First-principles data

Compound	Space group	System	experimental value	Theory	Remark	Result
Ag4ScTi	P4/mmm, No. 123	on the lattice of ScTiCu4	-	PBEsol	-	density of states N(E) averaged over approximately EF ± 0.2 eV 0.383 states/eV per atom; spin polarisation of the electronic states near the Fermi level 14.72 %; highest spin moment of any atom 0.275 μB
S6Se4Ti4V	P3m1, No. 156	on the lattice of VSn4S6Se4	-	r2SCAN+rVV10	-	density of states N(E) averaged over approximately EF ± 0.4 eV 0.462 states/eV per atom; spin polarisation of the electronic states near the Fermi level 30.05 %; highest spin moment of any atom 1.595 μB
F2Xe	I4/mmm, No. 139	+1.5% uniaxial strain along [001]	-	r2SCAN+rVV10	-	conduction-band effective mass 1.72 m_e
Sn2HfPbO6	P4mm	-	-	r2SCAN	-	atomic volume 14 Å³/atom
C6H18SSi2	C2/c, No. 15	-	-	r2SCAN+D3(BJ)	doubtful	reciprocal of the direction-averaged inverse hole effective mass 3.874 m_e
CdCu2Se4Sn	I-4, No. 82	on the lattice of Cu2ZnSnSe4	unstrained CdCu2Se4Sn (I-42m): band gap = 0.9 eV	SCAN0	-	calculated minimum vertical band gap 1.400 eV
NbPtS3Se	P3m1, No. 156	-	-	HSE06	-	calculated band gap 0.0 eV
Ba4Hf3O12Sn	P4/mmm, No. 123	-	-	PBEsol	-	E_f -3.2 eV per atom
C7H8Te	P21, No. 4	-	-	PET-OMat-S+D3(BJ) (machine-learned potential)	doubtful: it relaxed to a cell whose proportions differ from the given one's by over 8%	atomic volume 11 Å³/atom
ordered Si0.5Ge0.375Sn0.125	Pmm2, No. 25	+4.5% biaxial strain in the (010) plane	-	B3LYP	doubtful	calculated minimum vertical band gap 1.158 eV
Cs3AlF6	Fm-3m	-	volume = 20.26 Å³/atom (diffraction)	r2SCAN	-	atomic volume 20 Å³/atom
Sc4Si5Ge3	Cm	-	-	PBEsol	-	density of states N(E) averaged over approximately EF ± 0.4 eV 0.401 states/eV per atom; shear modulus (VRH average) 75.84 GPa; aggregate Young's modulus Y (VRH) 180.2 GPa; isotropic Poisson ratio (VRH) 0.188; longitudinal sound velocity vl (polycrystalline) 6.668 km s⁻¹; aggregate shear-wave velocity VS 4.133 km s⁻¹
CrLiNaO4	I-4, No. 82	-	-	LAK	-	conduction-band effective mass 3.66 m_e
AgIn2Sb	P4/mmm, No. 123	-	-	HSE06	-	atomic volume 25 Å³/atom
Na2PtS2	Immm, No. 71	+1.6% uniaxial strain along [010], other dimensions held	-	HSE06	-	calculated minimum vertical band gap 2.665 eV; reciprocal of the direction-averaged inverse hole effective mass 1.056 m_e; total energy per atom referenced to zero strain 1.081 meV atom⁻¹; longitudinal stress in uniaxial tension (+) or compression (−) 1.289 GPa
HfS4Se2Sn2	C2/m, No. 12	-	-	rVV10	-	atomic volume 25 Å³/atom
AuPd9Sn2	P-3m1, No. 164	-	-	MACE-MPA-0 (machine-learned potential)	-	lowest zone-centre optic mode frequency (negative when imaginary) 37.95 cm^-1
Ag2F4O2Ru	C2/m, No. 12	-2% biaxial strain in the (010) plane	-	TPSSh	-	calculated band gap 1.6 eV
Al2Ta5W	P-4m2, No. 115	-	-	HISS	-	atomic volume 17 Å³/atom
BaLaNS	Pca21, No. 29	-	-	r2SCAN+D4	doubtful: it includes the strain energy of another functional's geometry	E_f -1.9 eV per atom
Mg2MnSe3	Imm2, No. 44	at 4 GPa	-	BEEF-vdW	-	conduction-band effective mass 1.65 m_e
C5FeO5	C2/c, No. 15	+2% biaxial strain in the (001) plane	-	rVV10	-	total energy per atom referenced to zero strain 0.569 meV atom⁻¹; mean in-plane stress (negative in compression) 0.274 GPa
Cu7PtAu	Imm2	+1.6% biaxial strain in the (100) plane	-	r2SCAN	-	longest center-to-vertex distance in the Au coordination polyhedron 2.712 angstrom; strain component in the direction normal to (100) -1.565 %
C6H4BrNO	P21/c, No. 14	at 2 GPa	-	HSE06+D3	-	longest center-to-vertex distance in the N coordination polyhedron 1.338 angstrom; dilatation ΔV/V -13.10 %
Li2Bi2O2SSe	P4mm	-	-	HSE06+D3	-	calculated band gap 2.2 eV
AgNi2Pb	P4/mmm, No. 123	-	-	PBEsol	-	ρ_calc 12.01 g/cc; average nearest-neighbor distance 2.699 angstrom; lattice constant a 4.193 angstrom; c 3.399 angstrom; shortest Pb nearest-neighbor distance 2.699 angstrom
Br2H2Hf2OTe	Pm, No. 6	-	-	r2SCAN+D3(BJ)	-	atomic volume 19 Å³/atom
GaPdSr	P-62m, No. 189	-	-	AM05	-	density of states N(E) averaged over approximately EF ± 0.2 eV 0.542 states/eV per atom
CoNiSi2Zr2	C2/m, No. 12	-	-	r2SCAN	-	atomic volume 15 Å³/atom
GeMo2Nb4Si3	Immm, No. 71	-	-	r2SCAN+D3(BJ)	-	atomic volume 15 Å³/atom
C4H4N8	P21/c, No. 14	at 6 GPa	-	r2SCAN+D3(BJ)	-	lowest zone-centre optic mode frequency (negative when imaginary) 49.78 cm^-1
AlCuRh2	P2/m, No. 10	-	-	OFR2	doubtful	avg. Fermi velocity vF 4.174 10⁵ m/s